Calculated properties

cinnabar HgTe | PBE+D3(BJ)-ATM+SOC (remark: doubtful) | me*: 0.50 m₀; vs measured: HgTe (zincblende, F-43m): electron mass = 0.03 m_e (300 K, density-of-states)
ScIn4GaN6 in C2/m, -2.4% biaxial strain in the (001) plane, other dimensions held | PBEsol | computed direct gap Eg,dir: 0.860 eV
TiSi6C7 in R3m, (0001) plane strained biaxially by +1.5%, remaining dimensions unchanged | GFN1-xTB (tight binding) | harmonic average of the effective mass of holes over crystal directions: 1.422 m₀
marcasite-type RuSb2, ε_biax = -1.2% in the (001) plane | vdW-DF-C09 | V/N: 21 Å³ per atom; vs measured: unstrained RuSb2 (Pnnm): volume = 21.05 Å³/atom (diffraction)
InGaS2 in R3m, on the lattice of InGaSe2 | HSE06@PBE | computed direct gap Eg,dir: 1.034 eV
Cd4CuGaO6 in P2/m | PBEsol | unit-cell edge length a: 5.552 Å | cell length b: 3.283 Å | c: 7.979 Å | mass density: 7.770 g/cc | average nearest-neighbor distance: 2.122 Å | conventional unit cell angle β: 93.97 degrees
Ga2AlN3 in P3m1, +2.4% strain along [0001], no Poisson relaxation | PBEsol | lowest optical phonon frequency at Γ (imaginary shown as negative): 121.8 cm-1 | orientationally averaged electronic relative permittivity εr,∞: 5.521 | polarization-averaged long-wavelength refractive index: 2.350 | optical anisotropy Δn (ne − no): 0.025
ZrTiSi2 in Pmc2_1 | WC | computed energy gap: 0.0 eV
Ta2O5 in Pmm2, +1% uniaxial strain along [001], other dimensions held | r2SCAN | average nearest-neighbor distance: 1.939 Å | d_min(Ta–first shell): 1.921 Å | maximum distance from Ta to its first-shell neighbors: 2.387 Å
KF in Fm-3m, +2% uniaxial strain along [001] | revPBE+D3(BJ) | computed direct gap Eg,dir: 6.312 eV; vs measured: unstrained KF (rock-salt, Fm-3m): band gap = 11.0 eV (approximate)
GeSi13 in R3 | PBEsol | polycrystalline shear wave velocity: 4.868 km/s | Debye temperature from elastic constants: 589.3 K
MoNbS3Se in P-6m2 | PBE (remark: doubtful: it includes the strain energy of another functional's geometry) | ΔHf: -0.9 eV per atom
TiHf2Si6 in C222, same cell size and shape as TiTa2Si6 | r2SCAN | density of electronic states g(E) within roughly 0.2 eV on either side of the Fermi level: 0.331 states/eV per atom
Hf3Zr2N5 in R-3m | PET-MAD-S 1.6 (machine-learned potential) | arithmetic mean of the Voigt and Reuss shear moduli: 130.7 GPa | E_VRH: 327.0 GPa | C11: 383.3 GPa | C12: 117.0 GPa | C13: 157.0 GPa | C33: 342.8 GPa
zinc-blende SiGe in F-43m | HSEsol | computed energy gap: 1.1 eV; vs measured: Si0.5Ge0.5 (alloy, amorphous): optical gap = 1.43 eV (film, hydrogenated a-Si,Ge:H, about 50 at.% Ge, magnetron sputtered, Tauc plot)
AlB2N3 in Cm | MS2 | me*: 1.37 m₀